Calculated properties

| crystal | space group | case | expt. | method | remark | result |
|---|---|---|---|---|---|---|
| ordered Sn0.4Si0.2Ge0.4 | R3m, rhombohedral | - | - | BEEF-vdW | - | volume 28 Å³ per atom |
| Sr4Ti3O10 | I4/mmm | +0.5% biaxial strain in the (001) plane | - | TM | - | volume 13 Å³ per atom |
| CaPbTe2 | P4/mmm | - | - | hybrid DFT (HSE06) | - | theoretical VBM–CBM gap 1.4 eV |
| Sc2ZrTiCu8 | I4/mmm | on the lattice of Sc2ZrTiAg8 | - | PBEsol+DMFT | - | max. long-lived d moment (PM state) 0.788 Bohr magnetons; maximum short-time (τ = 0) d-shell moment 1.787 Bohr magnetons; quasiparticle mass renormalisation 1.525 |
| Co4Al2InGe | Pmmm | - | - | DFT (r2SCAN) | - | mean bond length at the In site for 14-fold coordination 2.746 Å |
| Pd2B | Pnnm | +2% uniaxial strain along [001] | Pd2B (Pnnm): a = 4.692, b = 5.127, c = 3.11 Å (diffraction, on the paper's own axes); unstrained Pd2B (orthorhombic, Pnnm): density 9.93 g/cm³ (theoretical density) | DFT (r2SCAN) | - | unit-cell edge length a 4.686 Å; b-axis lattice constant 5.095 Å; c 3.209 Å; volumetric mass density 9.693 g/cc; average nearest-neighbor distance 2.123 Å; shortest Pd nearest-neighbour distance 2.123 Å |
| carbon disulfide | Pa-3, cubic | - | - | MACE-MPA-0+D3(BJ) (machine-learned potential) | - | volume 27 Å³ per atom |
| ordered TiTa0.5Nb1.5 | P3m1, trigonal | - | - | MACE-MPA-0 (machine-learned potential) | - | E_f 0.0 eV atom⁻¹ |
| VMoTaO6 | P42nm, tetragonal | - | - | hybrid DFT (HSE06) | not the ground state; doubtful: it includes the strain energy of another functional's geometry | E_f -2.5 eV atom⁻¹ |
| Ag2Sn | C2/c, monoclinic | - | - | DFT (r2SCAN) | - | volume 20 Å³ per atom |
| Sc4Au3Cd | R-3m | at 3 GPa | - | hybrid DFT (HSE06) | - | theoretical VBM–CBM gap 0.0 eV |
| Cd3GeI8 | R-3m, rhombohedral | biaxially strained by +1% in the (0001) plane | - | vdW-DF-cx | - | volume 36 Å³ per atom |
| Ca2YCu3 | P4/mmm, tetragonal | at the lattice parameters of Ca2YZn3 | - | DFT (r2SCAN) | - | N(E) within ~0.2 eV of EF 0.713 states/eV per atom; unscreened plasma energy averaged over polarisation directions 4.773 eV; in-plane Drude plasma frequency 5.155 eV; orientation-averaged ρλ product 11.91 10⁻¹⁶ Ω m²; in-plane ρ0 × λ (⊥ c) 10.82 10⁻¹⁶ Ω m²; ρλ along the c-axis 14.90 10⁻¹⁶ Ω m² |
| MgCd4Se3Te2 | R3m | - | - | hybrid DFT (HSE06) | - | theoretical VBM–CBM gap 1.2 eV |
| ordered K0.5Li0.5CuBr2 | I222, orthorhombic | uniaxial strain ∥ [010]: +0.5% | - | CHGNet 0.3.0 (machine-learned potential) | - | minimum optical phonon frequency ω_min at the Γ point (imaginary modes negative) -29.72 cm^-1 |
| NbMnRuIr | F-43m, cubic | biaxially strained by +0.5% in the (111) plane | - | DFT (r2SCAN) | - | minimum optical phonon frequency ω_min at the Γ point (imaginary modes negative) 176.4 cm^-1 |